PBE gives B₂Cr₃Ni₃ (P2₁) a V/N of 9.9 Å³/atom. In the lab, SZn (P63mc) shows a band gap of 3.91 eV (2H, 2 K, gap at Gamma). PBE0@PBE gives wurtzite SZn (P6₃mc) a calculated band-gap energy of 3.95 eV. Measurements on unstrained InS (Pnnm) find a highest zone-centre phonon of 317.6 cm⁻¹ (single crystal, 300 K, Raman scattering). PBEsol gives orthorhombic InS (shear strain of +3% between the [100] and [001] directions) (remark: without LO-TO splitting) a highest phonon wavenumber at q = 0 (without LO–TO splitting) of 318 cm-1. r²SCAN gives orthorhombic CoP a density of states N(E) averaged over approximately EF ± 0.2 eV of 0.482 states/eV per atom. HSE06 predicts that As₂BGa (P4̄m2) (constrained to the GaBP₂ lattice) has a calculated band-gap energy of 0.86 eV. GFN1-xTB (tight binding) gives CSi₃ (P4̄m2) a softest optical mode frequency at q = 0 (negative if unstable) of 181.0 cm-1. Experiment gives O2Si (low cristobalite, P41212) at ambient pressure a density of 2.3 g/cm³ (296 K). Experiment gives O2Si (α-cristobalite, P41212) at ambient pressure a = 4.973, c = 6.924 Å. PBEsol predicts that α-cristobalite O₂Si (at a pressure of 3 GPa) has a lattice parameter a of 4.800 Å, a c-axis lattice parameter of 6.547 Å, a density of 2.646 g cm⁻³, an avg. NN distance rNN of 1.620 Å, a d_min(Si–first shell) of 1.620 Å and a longest Si–neighbour distance in the first coordination sphere of 1.623 Å. r²SCAN gives Cs2SnSiO4 (P-3m1) a density of states N(E) averaged over approximately EF ± 0.2 eV of 0.334 states/eV per atom. When O2Sn (P42/mnm) is measured, the volume is 11.92 Å³/atom (diffraction). PBEsol predicts that alpha-PbO2-type O₂Sn (Pbcn) has a V/N of 12.0 Å³/atom. PET-MAD-S 1.6 (machine-learned potential) gives Ru4Ge3Si (R3) (+1% biaxial strain in the (11-20) plane) a strain energy of 2.481 meV/atom and an average in-plane normal stress (+ tensile, − compressive) of 2.826 GPa. In the lab, CdP2Si (chalcopyrite, I-42d) at ambient pressure shows a density of 4 g/cm³. PBE predicts that CdP₂Si (P4̄m2) (at a pressure of 2 GPa) has a lattice parameter a of 3.776 Å, a c-axis lattice parameter of 5.938 Å, a density of 3.970 g cm⁻³, an avg. NN distance rNN of 2.346 Å and an average nearest-neighbor distance at the 4-coordinate Si site of 2.286 Å. As measured, OSn (P4/nmm) has a bulk modulus of 35 GPa (powder, energy-dispersive X-ray diffraction under pressure). optB86b-vdW gives alpha-OSn a K0 of 43 GPa. rev-vdW-DF2 predicts that NbMoSe4 (P-6m2) (-1.2% biaxial strain in the (0001) plane) has a V/N of 20.8 Å³/atom. PBEsol predicts that CoSe (P63/mmc) (-3.6% uniaxial strain along [0001]) has a softest optical mode frequency at q = 0 (negative if unstable) of 41.82 cm-1. LDA gives WMo3Si8 (C2/m) (+1.6% biaxial strain in the (001) plane) a calculated band-gap energy of 0.00 eV. RPBE+SOC gives a nanosheet of GaGeSbTe₄ (remark: doubtful) an IP of 4.84 eV. WC gives Ag₃LaMn₂ (P6/mmm) a density of states N(E) averaged over approximately EF ± 0.2 eV of 0.817 states/eV per atom, a near-EF spin polarization of -41.68 % and a maximum site-projected spin moment of 3.452 Bohr magnetons. SevenNet-l3i5 (machine-learned potential) predicts that a sheet of PbFI (-0.75% biaxial strain in its plane) (remark: without LO-TO splitting) has a highest phonon wavenumber at q = 0 (without LO–TO splitting) of 256 cm-1. LDA gives SSeW (R3m) a V/N of 18.2 Å³/atom. HSE06 gives B₃Ca₃LiMgN₆ (R3̄m) (+3.6% biaxial strain in (0001), no Poisson relaxation) a calculated band-gap energy of 2.99 eV. PBE gives BaPbTi2O6 (Amm2) (-1.5% biaxial strain in the (001) plane) a strain energy of 5.946 meV/atom and an average in-plane normal stress (+ tensile, − compressive) of -4.990 GPa. In the lab, SSn (Fm-3m) shows a = 5.8 Å (NaCl type, 298 K). In the lab, SSn (herzenbergite, Pnma) shows a density of 5.2 g/cm³ (from X-ray cell). PBEsol predicts that rock-salt SSn (Fm3̄m) has a density of 5.320 g cm⁻³, an avg. NN distance rNN of 2.866 Å, a lattice parameter a of 5.731 Å and an average nearest-neighbor distance at the 6-coordinate S site of 2.866 Å. r²SCAN predicts that N₃Nb₂Ta (P6̄m2) ((0001) biaxial strain, ε = +1.5%) has a lattice parameter a of 2.993 Å, a c-axis lattice parameter of 8.602 Å, a density of 10.17 g cm⁻³, an avg. NN distance rNN of 2.242 Å, a d_min(N–first shell) of 2.239 Å and a longest N–neighbour distance in the first coordination sphere of 2.253 Å. LDA predicts that Cu₂TiZr (Cm) (under uniaxial strain of +0.5% in the [001] direction) has a magnetic moment per atom of 0.00 μ_B/atom.